{"formula": "ordered AlP0.25As0.5Sb0.25", "sg": "P3m1", "case": "neutral V_As defect (site 1 of 2), periodic cell with 32 atoms", "xc": "r²SCAN", "mean outward shift of the defect site's first shell of neighbours [Å]": -0.345, "largest shift of a host atom [Å]": 1.030}
{"formula": "zinc-blende CdSe", "sg": "F-43m", "xc": "GGA-PBEsol", "volume [Å³/atom]": 28.3, "experiment": "CdSe (P63mc): volume = 28.05 Å³/atom (diffraction)"}
{"formula": "TiSi (titanium silicide)", "sg": "Cmmm", "case": "(010) surface plane, film thickness 4.1 Å", "xc": "LDA (VWN)", "density of states within about 0.2 eV of the Fermi level [states/eV per atom]": 0.540}
{"formula": "ordered MoS0.75Te1.25", "sg": "Pm", "xc": "PBE+D3(BJ)", "volume [Å³/atom]": 21.6}
{"formula": "Sn4SeTe3", "sg": "C2/m", "case": "Al substituting for Sn (next to 2 Se and 4 Te), 6.25% Al", "xc": "DFT-LDA", "calculated gap between filled and empty levels [eV]": 0.000}
{"formula": "TiNbInC (titanium niobium indium carbide)", "sg": "P-6m2", "case": "(11-20) surface plane, film thickness 4.7 Å", "xc": "GGA-PBE", "remark": "doubtful", "density of states within about 0.2 eV of the Fermi level [states/eV per atom]": 0.563}
{"formula": "GaGeTe", "case": "neutral Ge-on-Te antisite in a sheet, 24-atom cell", "xc": "GGA-PBE", "remark": "doubtful", "ionization potential [eV]": 4.86}
{"formula": "Os4Cd3Si3 (osmium cadmium silicide)", "sg": "C2/m", "case": "neutral V_Cd defect (next to 4 Cd and 8 Os), 30-atom host supercell, chemical potentials taken from the elemental phases", "xc": "r²SCAN", "formation energy [eV]": 0.11}
{"formula": "HfSnSe4 (hafnium tin selenide)", "sg": "C2", "xc": "PET-OMat-S+D3(BJ) (machine-learned potential)", "volume [Å³/atom]": 29.8}
{"formula": "MgCd3Te4", "sg": "R3m", "xc": "r²SCAN", "remark": "doubtful: it includes the strain energy of another functional's geometry", "formation energy [eV/atom]": -0.69}
{"formula": "epsilon-FeSi-type NiSi", "case": "(001) surface plane, film thickness 9.0 Å", "xc": "GGA-PBEsol", "remark": "doubtful: it includes the strain energy of another functional's geometry", "surface energy [J/m2]": 1.18}
{"formula": "GaTaC2 (gallium tantalum carbide)", "sg": "R3m", "case": "(11-20) surface plane, film thickness 6.9 Å", "xc": "GGA-PBEsol", "ionization potential [eV]": 4.26}
{"formula": "Al", "sg": "Fm-3m", "case": "neutral N_i defect, periodic cell with 36 atoms", "xc": "AM05", "density of states within about 0.4 eV of the Fermi level [states/eV per atom]": 0.401}
{"formula": "SnCuO2 (tin copper oxide)", "case": "free-standing 2D crystal", "xc": "GGA-PBE", "lattice constant a [Å]": 3.840, "height between the outermost atoms [Å]": 1.545}
{"formula": "RhIrO4", "sg": "Cmmm", "xc": "MACE-MPA-0 (machine-learned potential)", "volume [Å³/atom]": 11.0}
{"formula": "Sc-Nb compound ScNb", "sg": "P-6m2", "case": "(11-20) surface plane, film thickness 7.7 Å", "xc": "GGA-PBE", "work function [eV]": 3.14}
{"formula": "InScN2", "sg": "P3m1", "case": "(11-20) surface, 5.3 Å film", "xc": "AM05", "ionization potential [eV]": 4.19}
{"formula": "TaTiGe2Si2", "sg": "C2", "xc": "GGA-PBEsol", "lowest optical phonon at the zone centre (negative if imaginary) [cm⁻¹]": 113.0}
{"formula": "kesterite SnZnCu2S4", "case": "Mg_Cu defect (site 2 of 2), 1-in-8 replacement", "xc": "DFT-LDA", "remark": "doubtful: it includes the strain energy of another functional's geometry", "substitution energy [eV]": -1.44}
{"formula": "PtPd3Ge2Si2", "sg": "Pm", "xc": "GGA-PBE", "mean distance from Pt to its 10 nearest neighbours [Å]": 2.716, "mean distance from Pd to its 10 nearest neighbours [Å]": 2.729}
{"formula": "CoB (cobalt boride)", "sg": "Cmcm", "case": "(010) surface plane, film thickness 14.3 Å", "xc": "GGA-PBE", "density of states within about 0.2 eV of the Fermi level [states/eV per atom]": 0.495}
{"formula": "PtNiSi2 (platinum nickel silicide)", "sg": "Pmn2_1", "xc": "MACE-MPA-0 (machine-learned potential)", "volume [Å³/atom]": 13.8}
{"formula": "rock-salt ZrC", "xc": "PET-OMAD-S (machine-learned potential)", "longitudinal speed of sound in a polycrystal [km/s]": 7.873, "transverse speed of sound in a polycrystal [km/s]": 4.576, "elastic Debye temperature [K]": 647.5, "experiment": "longitudinal speed of sound = 8.24 km/s (298 K), Debye temperature = 690 K (NaCl type, from elastic constants)"}
{"formula": "GaAlNP", "sg": "P3m1", "xc": "PBEsol+D3", "calculated band gap [eV]": 0.00}
{"formula": "Pb2TeS", "sg": "R-3m", "case": "under -1.5% of biaxial strain in the (0001) plane ({111} on the underlying cubic axes)", "xc": "GGA-PBE", "lattice constant a [Å]": 4.371, "lattice constant c [Å]": 22.13}
{"formula": "4H-ZnS", "sg": "P63mc", "case": "In substituting for Zn (site 1 of 2), 6.25% In", "xc": "GGA-PBE", "lattice constant a [Å]": 3.881, "lattice constant c [Å]": 12.75, "mean distance from the doped site to its 4 nearest neighbours [Å]": 2.597, "change in volume per atom [%]": 3.037}
{"formula": "Mg-Cu compound MgCu", "sg": "P4mm", "case": "(110) surface plane, film thickness 8.8 Å", "xc": "MACE-MPA-0 (machine-learned potential)", "surface energy [J/m2]": 0.87}
{"formula": "BiSnSbTe4", "sg": "R3m", "case": "free-standing 2D crystal, thickness of 2 layers", "xc": "rev-vdW-DF2", "remark": "doubtful", "ionization potential [eV]": 5.03}
{"formula": "ThRu2B2", "sg": "Fddd", "case": "(001) surface, 5.0 Å film", "xc": "PET-MAD-S 1.6 (machine-learned potential)", "surface energy [J/m2]": 2.14}
{"formula": "SnPbSTe", "sg": "R3m", "case": "(11-20) surface plane, film thickness 8.8 Å", "xc": "PBE0@PBE", "calculated band gap [eV]": 2.07}
{"formula": "SnZnSe2 (tin zinc selenide)", "sg": "R3m", "xc": "r2SCAN+D3(BJ)", "lowest optical phonon at the zone centre (negative if imaginary) [cm⁻¹]": 38.22}
{"formula": "HfGeO4", "sg": "P2_1/m", "xc": "r2SCANh", "calculated band gap [eV]": 5.29}